{"compound": "ScNiP", "space_group": "P-6m2", "method": "r2SCAN", "crystallographic density Dx [g/cm^3]": 5.03, "E_coh [eV/atom]": 5.28, "density of states at the Fermi level [per eV per atom]": 0.46}
{"compound": "AgCuS (silver copper sulfide)", "space_group": "P2_1/m", "method": "r2SCAN", "crystallographic density Dx [g/cm^3]": 6.77, "decomposition energy ΔEd (compound minus competing phases) [meV atom⁻¹]": 98, "E_coh [eV/atom]": 3.33, "density of states at the Fermi level [per eV per atom]": 0.35, "experiment": "AgCuS (stromeyerite, Cmcm): density 6.194 g/cm³ (X-ray density)"}
{"compound": "BeZnMg3Se5", "space_group": "P1", "method": "r2SCANh", "volume per atom [Å^3/atom]": 23}
{"compound": "CaAlH5", "space_group": "C2/c", "method": "HSE06", "calculated Eg^dir [eV]": 4.30}
{"compound": "Co2NaO4H", "space_group": "P-3m1", "method": "r2SCAN", "crystallographic density Dx [g/cm^3]": 5.08, "decomposition energy ΔEd (compound minus competing phases) [meV atom⁻¹]": 2, "E_coh [eV/atom]": 4.44}
{"compound": "K2Li3InTe4", "space_group": "P42/nnm", "method": "DD-RSH-CAM with spin-orbit coupling", "calculated energy gap [eV]": 2.8}
{"compound": "KMnPO4·H2O", "space_group": "Pmn2_1", "method": "r2SCAN+U", "volume per atom [Å^3/atom]": 12}
{"compound": "FeTaP", "space_group": "F-43m", "method": "r2SCAN", "calculated Eg^dir [eV]": 1.75}
{"compound": "La2PbS4", "space_group": "I-42d", "method": "r2SCAN", "modulus of elasticity in shear [GPa]": 29, "Young modulus [GPa]": 77}
{"compound": "Al3PdNi2Zr3", "space_group": "P-62m", "method": "r2SCAN", "modulus of elasticity in shear [GPa]": 62, "Young modulus [GPa]": 164}
{"compound": "LiMnSi2O6", "space_group": "Cmce", "system": "bands: r2scan", "method": "r2SCAN", "W (frontier d-orbital bandwidth) [eV]": 1.25, "largest hopping integral in the frontier d bands [eV]": 0.087, "spread of the on-site energies of the frontier d orbitals [eV]": 0.88}
{"compound": "PtMgSm2O6", "space_group": "P2_1/c", "method": "PBE", "heat of formation [eV/atom]": -2.5}
{"compound": "SmCrO3", "space_group": "Imma", "method": "PBE", "heat of formation [eV/atom]": -2.7}
{"compound": "PdMnTl2F6", "space_group": "P4/mmm", "method": "HSE06", "calculated Eg^dir [eV]": 3.06, "crystallographic density Dx [g/cm^3]": 7.12}
{"compound": "beta-K2SO4-type rubidium tetrachlorocobaltate", "method": "r2SCAN+U+rVV10", "volume per atom [Å^3/atom]": 29, "experiment": "volume 30.68 Å³/atom (diffraction)"}
{"compound": "InBeCuS3", "space_group": "P2_1", "method": "r2SCAN", "volume per atom [Å^3/atom]": 19}
{"compound": "LaOBr (lanthanum oxybromide)", "space_group": "P4/nmm", "method": "HSE06", "calculated energy gap [eV]": 5.5, "experiment": "band gap 5.35 eV (powder, diffuse reflectance)"}
{"compound": "Pb8Fe3F24", "space_group": "P-1", "method": "r2SCAN+U", "heat of formation [eV/atom]": -2.6}
{"compound": "RhBa2H5", "space_group": "P4/nmm", "method": "r2SCAN", "crystallographic density Dx [g/cm^3]": 4.90, "decomposition energy ΔEd (compound minus competing phases) [meV atom⁻¹]": 0, "E_coh [eV/atom]": 3.29}
{"compound": "Lu2Sr3O6", "space_group": "R-3c", "method": "DD-r2SCANH with spin-orbit coupling", "calculated energy gap [eV]": 6.3}
{"compound": "NbFeLiO4", "space_group": "Cm", "method": "r2SCAN+U", "net magnetic moment μ [μB per atom]": 0.0}
{"compound": "ZrFeK2Se4", "space_group": "P2/m", "method": "r2SCAN", "heat of formation [eV/atom]": -1.2}
{"compound": "OsTb3", "space_group": "P4_2/n", "system": "spin polarization neglected", "method": "r2SCAN", "volume per atom [Å^3/atom]": 26}
{"compound": "In2BaTe4", "space_group": "I422", "method": "r2SCAN", "bulk modulus B [GPa]": 22}